According to DFT-LDA, kyawthuite (bismuth antimonate) in C2/c (remark: the highest polar mode's) has a TO phonon frequency at Γ of 688 cm⁻¹. At the HSE06+D3 level, platinum diselenide in P-3m1 shows an E_f of -0.5 eV/atom. At the r²SCAN-L level, Nb3Se5Cl7 in P21/m shows a V/N of 27 Å³ per atom. In the lab, it shows a volume of 24.81 Å³/atom (diffraction). At the RPBE level, α-Ti in P63/mmc shows a cell length a of 2.967 Å and a lattice constant c of 4.696 Å. As measured, it has a = 2.95, c = 4.68 Å (hcp, 298 K). At the GGA-PBEsol level, cementite (iron carbide) in Pnma shows a cell length a of 4.938 Å, a b-axis length of 6.680 Å and a lattice constant c of 4.372 Å. Measurements on it find a = 5.084, b = 6.748, c = 4.515 Å (200 K, diffraction, on the paper's own axes). According to BLYP, cubic silicon hexaboride has a cell length a of 4.165 Å. Measurements on it find a = 4.13 Å (diffraction). At the r²SCAN+D3 level, α-lithium orthoborate shows a high-frequency dielectric constant ε_∞ of 2.55. According to vdW-DF2, copper iron selenide in P-42m has an E_f of -0.3 eV/atom. At the r²SCAN0 level, B2 MgAg shows a K_0 of 68 GPa. As measured, MgAg (Pm-3m) has a bulk modulus of 67.6 GPa (beta', single crystal, 150 K, from single-crystal elastic constants). According to r²SCAN0, perovskite potassium tantalate has a theoretical minimum direct band gap of 5.33 eV. In the lab, it shows a smallest direct gap of 4.15 eV (295 K, spectroscopic ellipsometry). At the vdW-DF3-opt2 level, Hg1 In2 Te4 in I-42m shows a cell length a of 6.232 Å and a lattice constant c of 12.643 Å. Experimentally, it has a = 6.186, c = 12.37 Å (defect stannite). According to revTPSS, Cu1 Nb3 O8 in P21/c has an E_f of -2.3 eV/atom.